Simulation summary

Crystal	Symmetry	System	Functional	Remark	c-axis lattice thermal conductivity at 300 K [W/m-K]	experimental value
delafossite copper(I) gallium oxide	R-3m	-	PBEsol	doubtful	43.90	-
AlB2N2P	I-4m2	at 20 GPa	PBEsol	doubtful: two programs disagree under PBEsol	140.1	-
trigonal CaZn<sub>2</sub>P<sub>2</sub>	P-3m1	-	PBEsol	doubtful	4.878	thermal conductivity 3.3 W/(m K) (295 K, experimental lattice thermal conductivity)
trigonal Sc<sub>3</sub>In<sub>2</sub>YN<sub>6</sub>	P-3m1	-	r2SCAN	doubtful: two programs disagree under PBEsol	7.454	-
tetragonal scandium orthotantalate	I-4m2	-2.25% strain applied along the [001] axis	PBEsol	doubtful: two programs disagree under PBEsol	4.506	-
1T-HfSe2	P-3m1	-	r2SCAN+D3(BJ)	doubtful: two programs disagree under rev-vdW-DF2	2.349	-
tetragonal AgLi<sub>2</sub>AsS<sub>4</sub>	I-42m	-	PBEsol	doubtful	1.406	-
rhombohedral AlSiTe	R-3m	-	r2SCAN+rVV10	doubtful: two programs disagree under rev-vdW-DF2	2.030	-
rhombohedral InGa<sub>2</sub>AlO<sub>6</sub>	R-3	at a pressure of 2.5 GPa	PBEsol	doubtful	7.030	-
rhombohedral Cd<sub>3</sub>ZnS<sub>2</sub>Te<sub>2</sub>	R3m	-	r2SCAN	doubtful	2.951	-
tetragonal Ga<sub>2</sub>AlAs<sub>3</sub>	I-4m2	at a pressure of 1 GPa	PBEsol	doubtful: two programs disagree under PBEsol	26.07	-
tetragonal KBaSeCl	P4/mmm	-	r2SCAN	doubtful: two programs disagree under PBEsol	3.121	-
rhombohedral zinc metasilicate	R32	-	r2SCAN	doubtful	8.612	-
rhombohedral SrTl<sub>2</sub>O<sub>2</sub>	R-3m	-	r2SCAN+D3(BJ)	doubtful: two programs disagree under rev-vdW-DF2	0.778	-
rhombohedral ScCuO<sub>2</sub>	-	-2.4% strain applied along the [0001] axis	r2SCAN	doubtful: two programs disagree under PBEsol	24.32	-
tetragonal MgGa<sub>2</sub>SiN<sub>4</sub>	I-42m	-	PBEsol	doubtful: two programs disagree under PBEsol	70.82	-
hexagonal indium(II) sulfide	P-6m2	-	rVV10	doubtful	1.733	-
rhombohedral CdGa<sub>4</sub>As<sub>4</sub>S	R3m	-	r2SCAN	doubtful	9.112	-
trigonal Hg<sub>3</sub>S<sub>2</sub>Se	P31m	-	PBEsol	doubtful	0.969	-
rhombohedral B<sub>4</sub>P<sub>2</sub>AsSb	R3m	-	r2SCAN	doubtful	70.61	-
Cd5HgSe6	P3m1	-	PBEsol	doubtful	2.015	-